compound & space group & method & volume per atom [Å3/atom] & experiment \\
\hline
hexagonal CaCuAs & P6$_3$/mmc & HSE06 & 20.1 & - \\
orthorhombic hafnium dihydride & Pnma & r2SCAN & 8.5 & HfH2 (I4/mmm): volume 8.79 Å³/atom (diffraction) \\
triclinic Ti$_2$N$_2$BrF & P$\bar{1}$ & r2SCAN+rVV10 & 16.6 & - \\
BaCrO3 & R-3m & r2SCAN & 12.9 & - \\
MgNbVB6 & P-6m2 & r2SCAN & 8.7 & - \\
rhombohedral LiSmS$_2$ & R$\bar{3}$m & r2SCAN & 21.5 & - \\
Ni2In-type MnCoSi & - & r2SCAN & 11.6 & MnCoSi (Pnma): volume 12.27 Å³/atom (diffraction) \\
monoclinic vanadium oxyhydroxide & Pc & r2SCANh & 8.2 & - \\
rhombohedral Dy$_2$PtAl$_6$Si$_4$ & R$\bar{3}$m & PBE & 19.6 & volume 19.37 Å³/atom (293 K, diffraction) \\
tetragonal RbAgTe & P4/nmm & r2SCAN+rVV10 & 32.1 & - \\
orthorhombic Rb$_2$Au$_3$ & Immm & PBE & 30.5 & volume 28.51 Å³/atom (diffraction) \\
tetragonal lead tin fluoride & - & optB86b-vdW & 16.2 & - \\